Crystal	Space group	System	Theory	Remark	Calculated energy gap [eV]	measured
wurtzite AlAs	P6₃mc, hexagonal	(101̄0) face, t_film = 13.8 Å	hybrid DFT (HSE06)	-	2.1	bulk AlAs (F-43m): band gap = 2.16 eV
hexagonal BiNa₃	P6₃/mmc, hexagonal	(0001) face, t_film = 19.3 Å	hybrid DFT (HSE06)	-	0.4	BiNa3 (bilayer (two triple layers), (001) oriented, P63/mmc): band gap = 0.41 eV (few layers, film, 2 layers, 5 K, scanning tunnelling spectroscopy)
LaB₅C	P4mm, tetragonal	(110) face, t_film = 8.8 Å	DFT (LDA)	-	0.0	-
CaZrGa2Pb2	Amm2	(010) surface, 6.5 Å film	DFT (PBE)	-	0.0	-
B₆C₃Se₂S	-	2D slab	r2SCAN+rVV10	-	1.2	-
Bi₂S₃	R3̄m, rhombohedral	2D slab, 3 monolayers	HSE06@PBE	-	1.4	bulk Bi2S3 (phase not stated): band gap = 1.3 eV (direct, approximate)
Mo₂CSi	P6̄m2, hexagonal	-	DFT (LDA)	-	0.0	-
alpha-SnO	-	-	DFT (LDA)	doubtful: so small a gap may close between the k-points	0.0	band gap = 0.7 eV
zincblende AlP	-	-	WC	-	1.5	band gap = 2.45 eV (300 K, indirect absorption edge)
Heusler CuAuZn2	Fm-3m	-	DFT (PBE)	-	0.0	-
PbF2	P41212	-	r2SCAN+D3(BJ)	-	4.7	PbF2 (cubic, Fm-3m): band gap = 5.0 eV
wurtzite GaP	P63mc	-	DFT (PBEsol)	-	1.3	GaP (P63mc): band gap = 2.19 eV (nanostructure, film, 10 K, photoluminescence excitation)
Zn₃SeTe₂	Imm2, orthorhombic	(100) face, t_film = 8.4 Å	HSE06@PBE	-	2.8	-
InAlN2	I-42d	(110) surface, 10.0 Å film	PBE0@PBE	-	2.8	Al0.5In0.5N (alloy, wurtzite, P63mc): optical gap = 2.56 eV (film, sputtered on sapphire, degenerate n-type 10^20-10^21 cm-3, Burstein-Moss shifted)
ReMoS₄	Cm, monoclinic	2D slab, 2 monolayers	MS2	-	0.0	-
PdF₄	I4₁md, tetragonal	(110) face, t_film = 9.3 Å	DFT (r2SCAN)	doubtful: the gap is so narrow that the bands may be crossed or inverted	0.1	-
Ti₂ZrHfSr₄O₁₂	Pmm2, orthorhombic	-	PBE0	-	5.1	-
VPtSi	P6₃/mmc, hexagonal	-	DFT (PBEsol)	-	0.0	-
ordered Mg₀.₅Zn₀.₅O	P4/mmm, tetragonal	(110) face, t_film = 4.2 Å	HSE06@PBE	-	2.9	Mg0.5Zn0.5O (alloy): band gap = 4.5 eV (film, metastable solid solution)
TiGeO4	I41/a	(001) surface, 10.2 Å film	hybrid DFT (HSE06)	-	4.1	-
Bi₂Te₃	R3̄m, rhombohedral	2D slab, 2 monolayers	HSE06@PBE	-	0.8	Bi2Te3 (rhombohedral tetradymite, R-3m): band gap = 0.14 eV (film, 10 layers, 300 K, ARPES)
PbTe	Fm3̄m, cubic	(110) face, t_film = 9.0 Å	hybrid DFT (HSE06)	-	1.3	bulk PbTe (rock-salt, Fm-3m): band gap = 0.3 eV
InN	-	(110)-cut slab, approximately 11 Å thick, with Al on the outermost In sites	DFT (PBEsol)	-	0.3	-
TaN	-	(112̄0)-cut slab, approximately 7 Å thick, with Nb on the outermost Ta sites	hybrid DFT (HSE06)	-	0.0	-